First-principles data

Measurements on unstrained C12H10CuN12 (P-1) find a volume of 10.92 Å³/atom (293 K, diffraction). rVV10 predicts that C12H10CuN12 (P-1) ((001)-plane biaxial strain: +0.75%) has a volume of 10.6 Å³ per atom. GGA-PBEsol gives Ta5WTi4 (P4/mmm) (at 3 GPa) a volume of 16.5 Å³ per atom. vdW-DF-C09 gives AsBaLi2P (I4mm) a volume of 20.7 Å³ per atom. LDA gives Rh2ScTe2Y (P-4m2) a volume of 20.7 Å³ per atom. GGA-PBEsol predicts that Al12CoPt3 (P4/mmm) has a volume of 14.4 Å³ per atom. GGA-PBEsol gives LiNaS4Sc2 (P3m1) ((0001)-plane biaxial strain: -4.5%) a volume of 17.5 Å³ per atom. PET-MAD-S 1.6 (machine-learned potential) predicts that BaNi2Sn2Sr (Cm) has a volume of 26.6 Å³ per atom. Experimentally, C34H42N6NiS4 (P-1) at ambient pressure has a volume of 10.96 Å³/atom (296 K, diffraction). HSE06+D3(BJ) predicts that C34H42N6NiS4 (P-1) (at 1.5 GPa) (remark: doubtful: the cell isn't fully relaxed) has a volume of 8.9 Å³ per atom. GGA-PBEsol gives B3Cr (R-3m) a volume of 7.8 Å³ per atom. MACE-MPA-0 (machine-learned potential) gives KNb2O6Y (I-42m) a volume of 12.9 Å³ per atom. GGA-PBEsol predicts that CoFe6Ni7 (P4/mmm) has a volume of 10.7 Å³ per atom. r2SCAN+D3(BJ) predicts that GaAl3P2Sb2 (Amm2) (-3% uniaxial strain along [001]) has a volume of 24.0 Å³ per atom.